Simulation summary

crystal	space group	system	theory	remark	volume [Å³/atom]	experimental value
ordered CdIn1.5Ga0.5O4	R-3m, No. 166	(0001)-plane biaxial strain: +1.6%	DFT-PBE	-	14	-
Pt3Pb2TeS	R3m	+0.75% biaxial strain in the (0001) plane	DFT-PBE	-	24	-
NaTlO	P6_3mc, No. 186	(0001)-plane biaxial strain: +1%	DFT-PBEsol	-	20	-
ordered LiTa0.5Nb0.5O3	P4/m, No. 83	pressure: 6 GPa	DFT-PBE	-	11	-
AlFe3O6	R3, No. 146	-	DFT-PBEsol	-	9	-
MgRh6P4	P-6m2, No. 187	(0001)-plane biaxial strain: +2%	PET-MAD-S 1.6 (machine-learned potential)	-	14	unstrained MgRh6P4 (P-6m2): volume 13.69 Å³/atom (diffraction)
Ta5FeBi3	P6_3/mcm, No. 193	-	DFT-PBE	-	20	-
TaTiN2	P4/mmm, No. 123	(001)-plane biaxial strain: +1.6%	revPBE	-	11	-
BiS	Fm-3m, No. 225	-	DFT-PBEsol	-	26	-
CoRuGeSi	P4mm, No. 99	(110)-plane biaxial strain: -1%	DFT-r2SCAN	-	13	-
MgZn2Te3	Imm2	+3% biaxial strain in the (001) plane	PET-OMAD-S (machine-learned potential)	-	30	-
L12 YAl3	-	-	DFT-r2SCAN	-	19	-
Bi4NO4Br	C2/m, No. 12	-	DFT-PBEsol	-	18	-
cubic AlSb	-	-1.6% axial strain in the [110] direction	PBE+D3(BJ)	-	29	unstrained AlSb (F-43m): volume 28.86 Å³/atom (diffraction)
ordered Ga0.5Al0.5Sb	P-4m2, No. 115	(001)-plane biaxial strain: -1%	DFT-PBE	-	30	-
LiZnF3	Cmcm	-	PBEsol+D3(BJ)	-	10	-
GeSe	P6_3mc, No. 186	pressure: 2 GPa	DFT-PBE	-	28	GeSe (Pnma) at ambient pressure: volume 22.57 Å³/atom (diffraction)
ordered Hf0.25Ti0.75N	C2/m, No. 12	(100)-plane biaxial strain: -2%	PET-OMAD-S (machine-learned potential)	-	10	-
3R-MoSSe	-	pressure: 1 GPa	PBE+D3(BJ)	-	18	-
ordered In0.5Ga0.5Sb0.25As0.75	R3m, No. 160	-	DFT-PBE	-	28	-
B2 CoAl	Pm-3m, No. 221	-	DFT (LDA)	-	11	-
CoNi2Sn6	I4/mmm	-0.8% biaxial strain in the (001) plane	DFT-PBEsol	-	19	-
CoNiTe2	P-3m1, No. 164	+2% axial strain in the [0001] direction	DFT-r2SCAN	-	18	-
ordered InAs0.5P0.5	P-4m2, No. 115	(001)-plane biaxial strain: +2.4%	DFT-PBEsol	-	27	-
CoTiF6	Fm-3m, No. 225	(001)-plane biaxial strain: -1.5%	DFT-r2SCAN	not the ground state	14	-
eta-Ta2N3	-	-	PET-OMAD-S (machine-learned potential)	-	10	-
ordered Ge0.5Si0.5O2	Cc, No. 9	(100)-plane biaxial strain: +1%	revTPSS	-	16	-
Mn4CoB2P	I4/mcm, No. 140	-	DFT-PBE	-	10	-
InSbTe3	Immm, No. 71	-	DFT-PBE	-	32	-
ordered Ge0.25Si0.75O2	Pmmm, No. 47	pressure: 5 GPa	rigid-ion Morse (force field)	-	8	-
RuCo3PdSi10	Imm2, No. 44	-	MACE-MPA-0 (machine-learned potential)	-	14	-
Al2B3N4As	Cm, No. 8	-	PET-OMAD-S (machine-learned potential)	-	9	-